Computed values

We ran r2SCAN on hexagonal AcPrN2 [P6_3mc] and found that its ΔHf is -1.3 eV/atom.
We ran r²SCAN+rVV10 on hexagonal Mo2KAsTe [P-6m2] and found that its ΔHf is -0.4 eV/atom.
When K2Tl3I7 [P2/m] is calculated with r²SCAN+rVV10, the mean atomic volume is 44 A^3/atom.
We ran HSE06 on triclinic PdSe6Br2 [P-1] and found that its calculated direct gap Eg^dir is 1.62 eV.
We ran a calculation of Ce³⁺'s light (PBEsol ΔSCF and a learned potential's force constants) on LuAlO3 [Pnma] and found that its Ce³⁺ emission bandwidth at 300 K (each of the two bands) is 288 meV.
When orthorhombic ZnBa2P2 [Ibam] is calculated with r2SCAN, the density is 4.66 g/cm^3, the decomposition energy (negative if stable) is -53 meV per atom and the E_coh is 3.57 eV/atom.
As measured, ZnLi2GeSe4 (Pc) has a band gap of 1.86 eV (monoclinic). When wurtz-kesterite ZnLi2GeSe4 is calculated with HSE06, the calculated electronic band gap is 2.9 eV.
We ran r2SCAN on orthorhombic TiYb2S4 [Cmmm] and found that its density is 5.48 g/cm^3, its decomposition energy (negative if stable) is -31 meV per atom, its E_coh is 5.02 eV/atom and its density of states at the Fermi energy is 0.93 per eV per atom.
When tetragonal Sn4NiMn [I4/mcm] is calculated with r²SCAN+rVV10, the mean atomic volume is 20 A^3/atom.
When orthorhombic FeLiF4 [P2_12_12] is calculated with r²SCAN+U, the density is 3.54 g/cm^3 and the decomposition energy (negative if stable) is 2 meV per atom.
We ran PET-MAD, harmonic (on a structure that the potential relaxed and DFT didn't) on triclinic Sn2InKSe6 [P1] (element: K) and found that its wavenumber of the lowest-lying q = 0 optical phonon computed with an ML potential (negative for an unstable mode) is 39 1/cm, its ω_max(Γ) (MLIP, no LO-TO splitting) is 242 1/cm, its lowest cell-doubling zone-boundary phonon frequency (MLIP, imaginary modes shown as negative) is 17 1/cm, its most negative phonon frequency (MLIP, 0 if no imaginary modes) is 0 1/cm, its maximum phonon frequency (machine-learning potential) is 254 1/cm and its average vibrational frequency calculated with a machine-learned force field is 122 1/cm.
We ran r²SCAN+U on double perovskite MnCoLu2O6 and found that its ΔHf is -2.8 eV/atom.
We ran PBE on orthorhombic Ag3TlTe2 [Ama2] and found that its density is 7.78 g/cm^3, its E_coh is 2.51 eV/atom and its density of states at the Fermi energy is 0.01 per eV per atom.
We ran r2SCAN on La2ScGaO6 [R-3] and found that its ΔHf is -3.4 eV/atom.
When CoB2O4 [C2/c] is calculated with r²SCAN+U, the calculated direct gap Eg^dir is 3.18 eV.
When cubic AlBeB [F-43m] is calculated with r2SCAN, the density is 2.56 g/cm^3, the E_coh is 4.61 eV/atom and the density of states at the Fermi energy is 0.013 per eV per atom.